DFT results

r²SCAN predicts that a sheet of HfTeSe4 has a theoretical largest energy gap near the Fermi level of 1.230 eV and a theoretical energy separation between the highest filled and lowest empty states of 1.230 eV. DD-RSH-CAM predicts that Cr substituting for Ta in Ba2BiTaO6 (R-3) (1 in 4) (remark: doubtful: the run may have ended in a false, metastable or unconverged electronic or spin state) has a theoretical largest energy gap near the Fermi level of 2.739 eV, a theoretical energy separation between the highest filled and lowest empty states of 0.000 eV, a net spin magnetization integrated over the cell of 1 μB and a maximum local spin moment of 2.656 μB. Experiment gives Ba2BiTaO6 (R-3) a band gap of 3.2 eV (film, 40 nm, optical absorption). HSE06 gives Sb2Se2Te (R-3m, no. 166) a theoretical largest energy gap near the Fermi level of 0.693 eV and a theoretical energy separation between the highest filled and lowest empty states of 0.693 eV. BLYP+D3(BJ)-ATM gives the point defect S_Te in BeTe (F-43m, no. 216) (with 6.25% sulfur) a theoretical largest energy gap near the Fermi level of 2.114 eV and a theoretical energy separation between the highest filled and lowest empty states of 2.114 eV. Measurements on undoped BeTe (F-43m) find a band gap of 2.8 eV (indirect). r²SCAN0 gives the neutral point defect Ti_Ba (site 1 of 2) in Ba3Ti2MnO9 (P-3m1, no. 164) (45 atoms per supercell) (remark: doubtful: the cell's symmetry or starting geometry may have kept it from a lower structure) a theoretical largest energy gap near the Fermi level of 1.788 eV and a theoretical energy separation between the highest filled and lowest empty states of 1.778 eV. GW (G0W0@r²SCAN) predicts that Hf substituting for Ti (site 2 of 2) in Th2S3-type Ti2O3 (Pnma) (4.17% Hf) (remark: doubtful) has a theoretical largest energy gap near the Fermi level of 0.732 eV and a theoretical energy separation between the highest filled and lowest empty states of 0.732 eV. In the lab, undoped Ti2O3 (R-3c) shows a band gap of 0.1 eV. PBEsol gives the point defect Te_Ta in LiNbO3-type LiTaO3 (with 7.14% tellurium) a theoretical largest energy gap near the Fermi level of 2.172 eV and a theoretical energy separation between the highest filled and lowest empty states of 0.224 eV. Measurements on undoped LiTaO3 (R3c) find a band gap of 4.53 eV (powder, diffuse reflectance). DD-r²SCANH gives paraelectric SbSI a theoretical largest energy gap near the Fermi level of 2.414 eV and a theoretical energy separation between the highest filled and lowest empty states of 2.414 eV. Experiment gives it a band gap of 1.89 eV (paraelectric orthorhombic Pnma, single crystal, 300 K, optical absorption spectroscopy). LDA gives B4PAs2Sb (Cm) a theoretical largest energy gap near the Fermi level of 0.748 eV and a theoretical energy separation between the highest filled and lowest empty states of 0.748 eV. HSE06 gives the neutral point defect H_i in SnSi13 (I-4m2, no. 119) (28 atoms per supercell) a theoretical largest energy gap near the Fermi level of 0.465 eV and a theoretical energy separation between the highest filled and lowest empty states of 0.000 eV. HSE06 predicts that Zn3SSeTe (Pm) has a theoretical largest energy gap near the Fermi level of 1.909 eV and a theoretical energy separation between the highest filled and lowest empty states of 1.909 eV. PBEsol predicts that I substituting for Br in rock-salt AgBr (Fm-3m) (1 in 16) has a theoretical largest energy gap near the Fermi level of 0.460 eV and a theoretical energy separation between the highest filled and lowest empty states of 0.460 eV. Measurements on undoped AgBr (Fm-3m) find a band gap of 2.8 eV (probably optical gap). HSE06 predicts that Mg substituting for Sr (4-fold site) in SrHfO3 (Cmcm) (25% Mg) has a theoretical largest energy gap near the Fermi level of 5.647 eV and a theoretical energy separation between the highest filled and lowest empty states of 5.647 eV. Experiment gives undoped SrHfO3 (cubic perovskite, Pm-3m) a band gap of 6.1 eV. HSE06+SOC predicts that CsMnBiCl6 (P312, no. 149) has a theoretical largest energy gap near the Fermi level of 3.788 eV, a theoretical energy separation between the highest filled and lowest empty states of 3.788 eV, a maximum local spin moment of 4.575 μB and a maximum absolute m_orb over all atomic sites of 0.001 μB. HSE06 predicts that the point defect Sr_Rb (10-fold site) in Rb4SSe (R-3m, no. 166) (1 in every 16 substituted) (remark: doubtful: the k-mesh, or the interpolation on it, may be too coarse) has a theoretical largest energy gap near the Fermi level of 2.047 eV. HSE12 gives the neutral point defect Va_S (site 3 of 4) in a sheet of Hf2ZrS4Se2 (27 atoms per supercell) a theoretical largest energy gap near the Fermi level of 1.603 eV and a maximum local spin moment of 0.191 μB. r²SCANh gives Rh substituting for Li (site 2 of 2) in hexagonal LiO (P63/mmc) (1 in 16) (remark: doubtful) a theoretical largest energy gap near the Fermi level of 1.282 eV and a net spin magnetization integrated over the cell of 0.000 μB. Measurements on undoped LiO (P63/mmc) find an optical gap of 3.0 eV (powder, 295 K, UV/Vis diffuse reflectance). HSE06 gives Hf substituting for Nb (6-fold site) in Ba2Nb2O7 (Cmc21) (1 in 8) a theoretical largest energy gap near the Fermi level of 1.777 eV, a theoretical energy separation between the highest filled and lowest empty states of 1.766 eV, a net spin magnetization integrated over the cell of 1 μB and a maximum local spin moment of 0.506 μB. r²SCANh gives Ti substituting for Sr in SrSiO3 (Pm-3m) (1 in 8) (remark: doubtful) a theoretical largest energy gap near the Fermi level of 3.029 eV, a theoretical energy separation between the highest filled and lowest empty states of 1.894 eV, a net spin magnetization integrated over the cell of 2 μB and a maximum local spin moment of 1.710 μB. evGW0@r²SCAN gives In2Ga4AlAs7 (R3m, no. 160) a theoretical largest energy gap near the Fermi level of 0.951 eV and a theoretical energy separation between the highest filled and lowest empty states of 0.951 eV. HSE06 predicts that the neutral point defect Cd_Ge in Cd2GeSe4 (I-4, no. 82) (35 atoms per supercell) (remark: doubtful: the run may have ended in a false, metastable or unconverged electronic or spin state) has a theoretical largest energy gap near the Fermi level of 1.687 eV, a theoretical energy separation between the highest filled and lowest empty states of 0.000 eV, a net spin magnetization integrated over the cell of 0.250 μB and a maximum local spin moment of 0.034 μB. HSE06 gives the point defect P_O (next to 1 Te) in Bi6TeO12 (R-3, no. 148) (1 in every 24 substituted) a theoretical largest energy gap near the Fermi level of 1.490 eV, a theoretical energy separation between the highest filled and lowest empty states of 1.490 eV, a net spin magnetization integrated over the cell of 1 μB and a maximum local spin moment of 0.493 μB. HSE06 gives the point defect P_Te in CsHg2GaTe4 (I222, no. 23) (1 in every 16 substituted) a theoretical largest energy gap near the Fermi level of 1.465 eV, a theoretical energy separation between the highest filled and lowest empty states of 1.465 eV, a net spin magnetization integrated over the cell of 1 μB and a maximum local spin moment of 0.360 μB. r²SCAN gives H substituting for O (site 1 of 4) in Zn2Si3O8 (C2/m) (1 in 24) a theoretical largest energy gap near the Fermi level of 2.294 eV and a theoretical energy separation between the highest filled and lowest empty states of 1.141 eV.